crystal, space group, case, method, formation energy [eV/atom], experiment
Dy2S3, "R-3c, rhombohedral", -, DFT-r2SCAN, -2.4, -
ScTeI, "R3m, rhombohedral", -, r²SCAN+rVV10, -1.4, -
NaNbV2O8, Pnma, -, r²SCAN+rVV10, -2.6, -
CrRbF3, "I4/mcm, tetragonal", -, DFT-PBE, -2.5, -
ordered Mg0.25Cd0.75S, "Pmn21, orthorhombic", -, DFT-r2SCAN, -1.0, -
SnZnP2, "R3m, rhombohedral", -, DFT-r2SCAN, -0.2, SnZnP2 (I-42d): formation enthalpy = -86.6 kJ/mol
CrBO3, "R-3c, rhombohedral", -, DFT-HSE06, -2.5, -
Mn2LiO4, "P2/m, monoclinic", -, r²SCAN+U, -2.0, "Mn2LiO4 (Fd-3m): formation enthalpy = -1381 kJ/mol, or -2.044 eV/atom (298 K)"
PdFe4P, "P-3m1, trigonal", -, DFT-r2SCAN, -0.1, -
Co2GdLaO6, "Pmn21, orthorhombic", -, DFT-r2SCAN, -2.5, -
α-quartz GeO2, P3221, -, r²SCAN+rVV10, -1.8, formation enthalpy = -131.7 kcal/mol (quartz type)
URu2Sn, Fm-3m, -, DFT-PBE, -0.2, -
ReCa2N3, "C2/c, monoclinic", without spin polarization, DFT-PBE, -0.7, -
CoCl, P63/mmc, -, r²SCAN+rVV10, -0.4, -
CsRbHfO3, P21/m, -, DFT-r2SCAN, -2.7, -
zircon-type ScAsO4, -, -, DFT-r2SCAN, -2.5, -